DFT results

According to DFT-PBEsol, Cu2Ag8Mn in C2/m, monoclinic has a mean distance from Ag to its 12 nearest neighbours of 2.809 Å.

According to CHGNet 0.3.0 (machine-learned potential), LaSO in Cmce, orthorhombic has a volume of 19.6 Å³/atom. When it is measured, the volume is 19.43 Å³/atom (diffraction).

At the HSE06+SOC level, Hg substituting for Tl in TlBr (thallium bromide) in P63/mmc, hexagonal (on 1 of 18 sublattice sites) shows a calculated widest gap near the Fermi level of 1.053 eV, a calculated gap between filled and empty levels of 0.936 eV, a net spin moment of the cell of 0.995 μB, a largest spin moment on one atom of 0.392 μB and a largest orbital moment on one atom, in size of 0.002 μB. As measured, undoped TlBr (Pm-3m) has a band gap of 2.68 eV.

According to hybrid DFT (HSE06), Zr6CN in P-31c has a density of states within about 0.4 eV of the Fermi level of 0.640 states/eV per atom.

At the hybrid DFT (HSE06) level, a (001)-oriented Pd2Ti surface in I4/mmm, tetragonal (slab thickness = 8.6 Å) shows a work function of 4.68 eV.

According to HSE12s, a slab cut parallel to the (100) plane of Zn2Rh2Mg (thickness: approx. 14 Å, indexing: ordered cell, substitution: Al for outermost Zn) has a calculated band gap of 0.00 eV.

According to PET-OMAD-S (machine-learned potential), Cu2CaSrP2 in P-3m1, trigonal has a volume of 18.9 Å³/atom.

At the DFT-PBEsol level, a neutral La vacancy in LaNi3Cu2 in P6/mmm (36-atom cell) shows a density of states within about 0.4 eV of the Fermi level of 0.850 states/eV per atom.

At the DFT-PBEsol level, BaGeOsO6 in P312 shows an elastic constant C33 of 92.01 GPa, an elastic constant C44 of 28.19 GPa, a Poisson's ratio (Hill average) of 0.336, a longitudinal speed of sound in a polycrystal of 4.668 km/s, a transverse speed of sound in a polycrystal of 2.321 km/s and an elastic Debye temperature of 319.2 K.

According to DFT-PBEsol, a (101)-oriented Ga4V2Hf surface in I4/mmm, tetragonal (slab thickness = 16.0 Å) has a surface energy of 1.73 J/m2.

According to PET-OMAD-S (machine-learned potential), Ga2RhSr6 in P-62m, hexagonal (remark: without LO-TO splitting) has a highest zone-center phonon of 143 cm-1.

According to r2SCAN+rVV10, neutral Ge on the Cr site in CrV6Ge in Pm-3, cubic (relative to the pure elements, supercell of 32 atoms) has a formation energy of -2.05 eV.

According to DFT-PBEsol, Ga5AlCu2La2 in Amm2, orthorhombic has a formation energy of -0.55 eV/atom.

At the DFT (r2SCAN) level, a (110)-oriented Ga3Ru2Ca surface in Cmcm, orthorhombic (slab thickness = 12.1 Å) shows a mean distance to the nearest neighbour of 2.543 Å, a distance between the film's outermost nuclei of 11.91 Å and a shortest distance between two atoms of 2.433 Å.

At the PET-OMat-S (machine-learned potential) level, HgK4P2 in R-3m, rhombohedral shows a volume of 36.6 Å³/atom. Experimentally, it has a volume of 35.78 Å³/atom (diffraction).

At the DFT-PBEsol level, a (100)-oriented Cu2AgPSe4 surface in I-42m, tetragonal (slab thickness = 5.7 Å) shows a surface energy of 0.44 J/m2.

According to DFT (r2SCAN), a (001)-oriented ZnNaKO2 surface in C2/c, monoclinic (slab thickness = 6.7 Å) has an electron affinity of 1.81 eV.

At the EV93 level, a slab cut parallel to the (10-10) plane of AlMn2O6 (~8 Å thick, indexed on the ordered crystal's axes) shows a magnetic moment of 0.56 μB/atom.

According to PET-OMat-S (machine-learned potential), V5MoMn4 in P4/mmm has a formation energy of -0.24 eV/atom.

At the BEEF-vdW level, the (11-20) face of RbCaCl3 (rubidium calcium chloride) in R3c, rhombohedral (slab thickness = 11.3 Å) (remark: doubtful: it includes the strain energy of another functional's geometry) shows a surface energy of 0.32 J/m2.

According to PET-OMat-S (machine-learned potential), a neutral Se vacancy (next to 3 In and 1 Sn) in SnGeIn4Se8 in R3m (28-atom cell, from the pure elements) has a formation energy of 0.55 eV.

At the DFT-PBEsol level, a (100)-oriented USbS surface in P4/nmm, tetragonal (slab thickness = 4.0 Å) shows a magnetic moment of 0.99 μB/atom.

According to DFT (r2SCAN), Ru2CoAl3 in P4/mmm has a calculated band gap of 0.00 eV.

At the DFT (r2SCAN) level, Ba substituting for Na in OsLaNaH6 in F-43m, cubic (on 1 of 8 sublattice sites) (remark: doubtful: the moment doesn't fit the electron count, so bands are partly filled on this k-mesh) shows a net spin moment of the cell of 0.777 μB and a largest spin moment on one atom of 0.026 μB.